Calculated properties

| Compound | Symmetry | Case | Functional | Result | expt. |
|---|---|---|---|---|---|
| CdLa<sub>2</sub>MnO<sub>6</sub> | R-3 | - | DFT-PBEsol | net magnetic moment μ 0.30 μB/atom | - |
| Ni2InSn3 | P42/mcm | - | DFT-PBEsol | density of states within about 0.4 eV of the Fermi energy 0.365 states/eV per atom; maximum phonon frequency at Γ (simulation cell) 196.2 cm-1; energy per atom referenced to the Pn-3m atomic arrangement 5.027 meV/atom | - |
| VW<sub>3</sub>S<sub>2</sub>Se<sub>6</sub> | P-6m2 | - | HSE06+D3(BJ) | net magnetic moment μ 0.08 μB/atom | - |
| Mg<sub>3</sub>PN<sub>3</sub> | P6<sub>3</sub>/mmc | pressure: 3 GPa | DFT (r2SCAN) | a-axis length 3.483 Å; c lattice constant 16.78 Å; density 2.748 g/cm3; mean NN distance 1.852 Å; min. N–1NN distance 1.625 Å; largest N–ligand distance in the first coordination shell 2.035 Å | - |
| Au<sub>2</sub>AgIn | I4/mmm | cell parameters taken from Au<sub>2</sub>CuIn | DFT-PBEsol | density of states within about 0.2 eV of the Fermi energy 0.266 states/eV per atom; average Fermi velocity 13.71 10⁵ m/s | - |
| LaFeIrSi<sub>2</sub> | F222 | chemically ordered, F222 | DFT (r2SCAN) | computed energy band gap 0.00 eV | - |
| Pt5S8Se2 | P-3m1 | at 1 GPa | rev-vdW-DF2 | cell volume per atom 18.1 Å^3/atom | - |
| uranium dibismuthide | Pnma | - | DFT-PBEsol | cell volume per atom 28.8 Å^3/atom | UBi2 (P4/nmm): volume 29.33 Å³/atom (diffraction) |
| Cd<sub>3</sub>ZnS<sub>3</sub>Te | P3m1 | +2% strain along [11-20], no Poisson relaxation | N12 | elastic strain energy 1.510 meV/atom; longitudinal stress in uniaxial tension (+) or compression (−) 1.401 GPa | - |
| MgMn<sub>2</sub>PbO<sub>6</sub> | R3 | - | DFT (r2SCAN) | enthalpy of formation -1.97 eV atom⁻¹ | - |
| SrTaNO2 | Ima2 | -1.5% biaxial strain in the (001) plane | GW (G0W0 from PBEsol) | computed energy band gap 1.81 eV | unstrained SrTaNO2 (alloy, I4/mcm): band gap 2.11 eV |
| H<sub>6</sub>InGaN<sub>2</sub>F<sub>6</sub> | Cm | +2% isotropic strain within the (001) plane | DFT-PBEsol | elastic strain energy 0.798 meV/atom; avg. in-plane stress (+ = tension) 1.062 GPa | - |